Calculated properties

Q: What does r2SCAN+rVV10 give for Cs<sub>2</sub>Ca<sub>2</sub>BrCl<sub>5</sub> (#139)?
A: The V/N is 31.7 Å3/atom.

Task: estimate the r2SCAN result for Cs2NaCo(CN)6 (Fm-3m).
Answer: V/N 20.1 Å3/atom

Q: What does PBE give for YHSe (P-62m)?
A: The V/N is 17.9 Å3/atom.

Task: estimate the r2SCAN result for RbFe<sub>2</sub>F<sub>6</sub> (#74).
Answer: V/N 15.6 Å3/atom
When RbFe2F6 (Pnma) is measured, the volume is 14.78 Å³/atom (296 K, diffraction).